Computed values

compound & symmetry & theory & volume per atom [Å^3/atom] & measured \\
\hline
(SCl3)(ICl4) & P21/c, monoclinic & rev-vdW-DF2 & 27.6 & - \\
Ir2O3F & P2/m & r²SCAN & 11.2 & - \\
TiV5ZnGa & Cmmm, orthorhombic & r²SCAN & 14.3 & - \\
YSnVS5 & C2/m, monoclinic & r2SCAN+rVV10 & 20.3 & - \\
Sc2S5 & P-1 & r2SCAN+rVV10 & 22.9 & - \\
CaNb4Pd2 & Cmmm, orthorhombic & r²SCAN & 18.3 & - \\
LaCo2As3 & P-1, triclinic & r2SCAN+rVV10 & 18.6 & - \\
Cu2ZrO3 & Pnna, orthorhombic & r²SCAN & 12.0 & - \\
MnGa2Si3 & Cm, monoclinic & r²SCAN & 15.4 & - \\
Bi3Mn3O11 & Pn-3, cubic & r2SCAN+U & 11.1 & - \\
AgInS2 & P63mc & r²SCAN & 21.7 & AgInS2 (R-3m): volume 19.76 Å³/atom (diffraction) \\
In2SiTe5 & P2221, orthorhombic & r2SCAN+rVV10 & 34.9 & - \\